crystal; space group; system; theory; remark; result; experiment
ScTeBr; Pmmn, orthorhombic; carriers: electrons; a model fitted to full electron-phonon transport (PBEsol, on bands fitted to HSE06's, with spin-orbit coupling); -; peak power factor with electrons 4 μW/(cm K²); -
Li3Hg5Bi; P-62m; -; DFT-PBEsol; -; bulk modulus 39 GPa; -
BeGeN2; P-4m2, tetragonal; temperature: 300; Boltzmann equation in r2SCAN; -; "mean lattice thermal conductivity in r2SCAN at 300 K 116.2 W/(m K); lattice thermal conductivity in its worst direction at 300 K by the Boltzmann equation in r2SCAN 67.30 W/(m K); ratio of the best direction's lattice thermal conductivity to the worst's at 300 K by the Boltzmann equation in r2SCAN 2.09; mean width of the phonons, as a share of their frequency, at 300 K by the Boltzmann equation in r2SCAN 0.20 %; share of the lattice thermal conductivity that is tunnelling between modes at 300 K by the Boltzmann equation in r2SCAN 0.00 %"; -
Sc8O5N; Pmmm, orthorhombic; -; DFT-r2SCAN; -; net magnetic moment 0.00 μB/atom; -
SrIn2AsP; P63mc; start: r²SCAN, carriers: holes; G0W0 from r2SCAN, with spin-orbit coupling where it matters, at 300 K; -; density-of-states mass of the holes by G0W0 0.27 mₑ; -
RuLa3NaO6; R-3c, rhombohedral; -; DFT-HSE06; with a line 85% as strong at 155 cm⁻¹; strongest infrared line in HSE06 454 cm⁻¹; -
LuCu6Ta7O22; C2; temperature: 300; DFT-r2SCAN; -; lattice thermal conductivity along c at 300 K by the Boltzmann equation in r2SCAN 1.90 W/(m K); -
PdFe2; I4/mmm, tetragonal; -; DFT-r2SCAN; -; "density 9.15 g/cm³; energy above competing phases 45 meV/atom; cohesive energy 4.52 eV/atom; states at Fermi level 0.81 per eV per atom"; -
MgTi3N4; Pm-3m; -; DFT-r2SCAN; -; formation energy -1.77 eV/atom; -
Ga2Hf6O; Fm-3m, cubic; -; DFT-HSE06; -; "calculated least direct gap 0.33 eV; calculated band gap with spin-orbit coupling 0.24 eV"; -
BiHg2Sr2Na2K2SbAs2; Pm, monoclinic; -; HSE06 with spin-orbit coupling; -; excess of the least direct gap over the band gap with spin-orbit coupling in HSE06 0.00 eV; -
Be5Au4Pd; P4/mmm, tetragonal; -; anisotropic Eliashberg theory in r2SCAN; -; superconducting temperature by anisotropic Eliashberg theory in r2SCAN 3.1 K; -
Al3SiCN3; Pmn21; (120) surface; DFT-r2SCAN; -; surface energy 2.13 J/m2; -
FeCoB2; I-4m2; -; DFT-r2SCAN; -; "shear modulus 177.7 GPa; Young's modulus 442 GPa"; -
MgTe; F-43m, cubic; -; HSE06+D3; -; "calculated least direct gap 3.52 eV; calculated band gap with spin-orbit coupling 3.20 eV; density 3.93 g/cm³; energy above competing phases 68 meV/atom"; "band gap 3.5 eV (quoted in the Experimental column of Table 1); MgTe (wurtzite, P63mc): density 3.86 g/cm³ (calculated (X-ray) density)"
SrTl2Te2; R-3m, rhombohedral; -; DFT-HSE06; -; calculated band gap 1.49 eV; -